{"formula": "orthorhombic ordered Ga0.75Al0.25P0.5Sb0.5", "sg": "Cmm2, #35", "case": "under uniaxial strain of +1.5% in the [001] direction", "xc": "r2SCAN", "calculated band gap [eV]": 0.6}
{"formula": "monoclinic gallium germanide (Ga2Ge)", "sg": "C2/m, #12", "xc": "PBEsol", "remark": "without LO-TO splitting", "highest zone-center phonon [cm-1]": 135}
{"formula": "orthorhombic rubidium lithium bismuth antimonide (Rb4Li2BiSb)", "sg": "Amm2, #38", "xc": "HSEsol", "remark": "doubtful", "hole mass (harmonic mean over directions) [m_e]": 2.579}
{"formula": "hexagonal zirconium vanadium boride (ZrVB4)", "sg": "P6/mmm, #191", "case": "superlattice, 2/2 stacking", "xc": "SCAN", "calculated band gap [eV]": 0.0}
{"formula": "Hf3NbCN3", "sg": "Immm", "xc": "PET-MAD-S 1.6 (machine-learned potential)", "formation energy [eV/atom]": -1.6}
{"formula": "tetragonal Ga4NP2As", "sg": "P-4m2, #115", "xc": "AM05", "volume [Å³/atom]": 18}
{"formula": "Pt4SeS3", "sg": "I-42m", "xc": "HSE06", "remark": "doubtful", "hole mass (harmonic mean over directions) [m_e]": 0.508}
{"formula": "tetragonal potassium strontium tin telluride (K2SrSnTe4)", "sg": "I-42m, #121", "case": "under uniaxial strain of -1.5% in the [100] direction", "xc": "EV93", "calculated smallest direct gap [eV]": 1.295}
{"formula": "hexagonal scandium gold oxide (ScAuO2)", "sg": "P63/mmc, #194", "xc": "PBEsol", "formation energy [eV/atom]": -2.3}
{"formula": "hexagonal HfAgIn intermetallic", "sg": "P63/mmc, #194", "xc": "HISS", "density of states within about 0.2 eV of the Fermi level [states/eV per atom]": 0.490}
{"formula": "kesterite CdAg2SnS4", "xc": "PBEsol", "calculated band gap [eV]": 0.2}
{"formula": "trigonal scandium oxysulfide", "sg": "P-3m1, #164", "xc": "PBEsol", "remark": "without LO-TO splitting", "highest zone-center phonon [cm-1]": 506}
{"formula": "tetragonal Al7PSb6", "sg": "I-4m2, #119", "xc": "PET-OMAD-S (machine-learned potential)", "elastic constant C44 [GPa]": 38.56, "Poisson's ratio (Hill average)": 0.269, "Vickers hardness (empirical estimate) [GPa]": 4.511, "longitudinal speed of sound in a polycrystal [km/s]": 4.821, "transverse speed of sound in a polycrystal [km/s]": 2.709, "elastic Debye temperature [K]": 296.6}
{"formula": "orthorhombic HfSn2GeO8", "sg": "Imm2, #44", "xc": "BEEF-vdW", "electron effective mass [m_e]": 0.25}
{"formula": "orthorhombic SrPb4Se2S3", "sg": "Immm, #71", "xc": "GAM", "volume [Å³/atom]": 30}
{"formula": "fluorite-type mercury(II) fluoride", "xc": "r2SCAN", "bulk modulus [GPa]": 107, "experimental value": "bulk modulus 94.4 GPa (powder, high-pressure X-ray diffraction)"}
{"formula": "Cu2Ga2O5", "sg": "R3m", "xc": "HSE06", "density of states within about 0.2 eV of the Fermi level [states/eV per atom]": 0.153, "spin polarisation near the Fermi level [%]": -100, "largest spin moment on one atom [μB]": 0.666}
{"formula": "tetragonal BaZnAl3 intermetallic", "sg": "I4mm, #107", "xc": "PBEsol", "lowest optical phonon at the zone centre (negative if imaginary) [cm⁻¹]": 103.4}
{"formula": "tetragonal SrPt2ZnCd intermetallic", "sg": "I-4m2, #119", "xc": "PBEsol", "lowest optical phonon at the zone centre (negative if imaginary) [cm⁻¹]": 65.43, "resistivity from phonons at 300 K (in the basal plane) [μΩ cm]": 16.98, "resistivity from phonons at 300 K (along c) [μΩ cm]": 9.828, "electron-phonon coupling constant λ": 0.302, "electrons' mean free path at 300 K [nm]": 11.90}
{"formula": "orthorhombic lanthanum gold sulfide (LaAuS2)", "sg": "Pmma, #51", "xc": "r2SCAN", "lattice constant a [Å]": 5.950, "lattice constant b [Å]": 5.862, "lattice constant c [Å]": 5.840, "density [g/cm³]": 6.521, "mean distance to the nearest neighbour [Å]": 2.627}
{"formula": "orthorhombic HfGaAl intermetallic", "sg": "Pmma, #51", "xc": "HISS", "density of states within about 0.2 eV of the Fermi level [states/eV per atom]": 0.327}
{"formula": "tetragonal lithium cadmium gallium oxide (LiCd2GaO4)", "sg": "I-42m, #121", "xc": "r2SCAN", "formation energy [eV/atom]": -1.7}
{"formula": "tetragonal palladium copper silicide (Pd4CuSi3)", "sg": "P4/mmm, #123", "xc": "HSE06", "remark": "doubtful: it includes the strain energy of another functional's geometry", "formation energy [eV/atom]": -0.4}
{"formula": "LiLu2NbO6", "sg": "R3", "xc": "r2SCAN", "static dielectric constant": 16}
{"formula": "tetragonal tin silicide (SnSi2)", "sg": "I41/amd, #141", "case": "ε_biax = -0.75% in the (001) plane", "xc": "PET-OMat-S (machine-learned potential)", "volume [Å³/atom]": 25}
{"formula": "monoclinic cesium potassium palladium oxide (CsKPdO2)", "sg": "C2/m, #12", "xc": "MACE-MPA-0 (machine-learned potential)", "remark": "without LO-TO splitting", "highest zone-center phonon [cm-1]": 429}
{"formula": "tetragonal zirconium titanium silver nitride (ZrTi2AgN)", "sg": "P4/mmm, #123", "case": "+2% strain along [110], no Poisson relaxation", "xc": "HSE06", "calculated band gap [eV]": 0.0}
{"formula": "GaAl2BAs4", "sg": "P3m1", "xc": "PBEsol", "formation energy [eV/atom]": -0.1}
{"formula": "cubic strontium magnesium oxide (Sr3MgO)", "sg": "Pm-3m, #221", "xc": "BLYP", "volume [Å³/atom]": 31}
{"formula": "rhombohedral NiCuAl2 intermetallic", "sg": "R3m, #160", "xc": "HSE06", "formation energy [eV/atom]": -0.3}
{"formula": "tetragonal Ta2PdAu3 intermetallic", "sg": "P4mm, #99", "xc": "PBEsol", "remark": "without LO-TO splitting", "highest zone-center phonon [cm-1]": 173}
{"formula": "monoclinic Ag2H6N2IBr", "sg": "Pm, #6", "xc": "HSE06", "calculated band gap [eV]": 3.3}